Simulation summary

[HSE06 hybrid DFT] Ba(OH)2·H2O(010) in Pmc21, #26, OH-terminated, with 2 H beneath, from the bulk band edges: electron affinity = 0.4 eV
[r²SCAN+rVV10] ordered Ba0.5Ca0.5As(10-11) in P-6m2, #187, terminated by a half-occupied layer of As, with Ba beneath, from the bulk band edges: electron affinity = 3.4 eV
[HSE06 hybrid DFT] Nd3TaO7(001) in C2221, #20, Nd2O3-terminated, with O beneath, from the bulk band edges (remark: 4f levels left out): electron affinity = -0.1 eV
[HSE06 hybrid DFT] hafnium triselenide(110) in Cmcm, #63, Se-terminated, with Hf beneath, from the bulk band edges: electron affinity = 4.5 eV
[HSE06 hybrid DFT] rubidium magnesium chloride(10-10) in P63/mmc, #194, terminated by 2 Cl, with RbMg2Cl beneath, from the bulk band edges: electron affinity = 1.4 eV
[r²SCAN+rVV10] tetragonal rubidium hexaiodotellurate(100) in P4/mnc, #128, I-terminated, with I and Rb2TeI2 beneath, from the bulk band edges: electron affinity = 4.5 eV
[HSE06 hybrid DFT] LaTa3O9(100) in C2/m, #12, terminated by a half-occupied layer of O, with 2 O and Ta beneath, from the bulk band edges: electron affinity = 4.1 eV
[r²SCAN+rVV10] Na(H3PO4)(HSO4) in P21, #4, (101) slab, Na-terminated, with H beneath, from the bulk band edges: electron affinity = 1.5 eV
[r²SCAN+rVV10] PbTe2(110) in Pa-3, #205, Te-terminated, with Pb (out of Pb2Te2) and Te beneath, from the bulk band edges: electron affinity = 3.9 eV
[HSE06 hybrid DFT] RbH2PO3 in P21/c, (010) surface, ending in H (out of H2O) over Rb (out of RbO), half a plane of P2O2, O (out of RbO), 2 H, O, HO (out of H2O) and O, from the bulk band edges: electron affinity = -0.9 eV
[HSE06 hybrid DFT] CaMoO3(010) in P21/c, #14, terminated by 2 O, with O beneath, from the bulk band edges: electron affinity = 2.7 eV
[HSE06 hybrid DFT] PdPt2F9 in C2, (11-2) surface, ending in PtF over F, from the bulk band edges: electron affinity = 7.7 eV
[HSE06 hybrid DFT] Ca2CrVO7 in Cm, (010) surface, ending in Ca over 2 O, from the bulk band edges: electron affinity = 3.0 eV
[HSE06 hybrid DFT] Zn3Mn3O8(11-1) in C2/m, #12, terminated by a half-occupied layer of Zn, with Mn2O4 beneath, from the bulk band edges: electron affinity = 4.0 eV
[r²SCAN+U] BaCaCrF7(111) in P2/c, #13, terminated by 4 F, with 3 F beneath, from the bulk band edges: electron affinity = 2.8 eV
[HSE06 hybrid DFT] ordered Cd0.5Zn0.5S(102) in I-42d, #122, S-terminated, with Cd2Zn2S2 beneath, from the bulk band edges: electron affinity = 4.1 eV
[HSE06 hybrid DFT] Cu3Ti2Ta2O12(001) in C2/m, #12, terminated by 2 O, with O beneath, from the bulk band edges: electron affinity = 4.9 eV
[HSE06 hybrid DFT] C4H3KN2O4 in C2/c, (010) surface, ending in O over H, from the bulk band edges: electron affinity = 2.4 eV
[r²SCAN+U] MnSn2NbO8(100) in Cmmm, #65, terminated by 2 O, with MnSn2NbO4 beneath, from the bulk band edges: electron affinity = 6.1 eV
[HSE06 hybrid DFT] rock-salt strontium telluride(100), SrTe-terminated, with SrTe beneath, from the bulk band edges: electron affinity = 2.5 eV [experiment: SrTe (Fm-3m): electron affinity = 2.4 eV (temperature dependence of conductivity and thermionic emission)]
[HSE06 hybrid DFT] strontium nickel niobate(01-12) in P-3m1, #164, terminated by a half-occupied layer of O, with SrNbO beneath, from the bulk band edges: electron affinity = 2.2 eV
[r2SCAN meta-GGA] Pb4Zr3TiO12 in Cm, (010) surface, ending in half a plane of Pb2Zr2O2 over O, from the bulk band edges: electron affinity = 1.8 eV
[HSE06 hybrid DFT] ordered CuGaSe1.5S0.5(11-1) in C2, #5, Cu-terminated, with GaSe2 beneath, from the bulk band edges: electron affinity = 4.1 eV
[HSE06 hybrid DFT] Cu2MgSiTe3S(11-1) in Cm, #8, Cu-terminated, with Te beneath, from the bulk band edges: electron affinity = 4.3 eV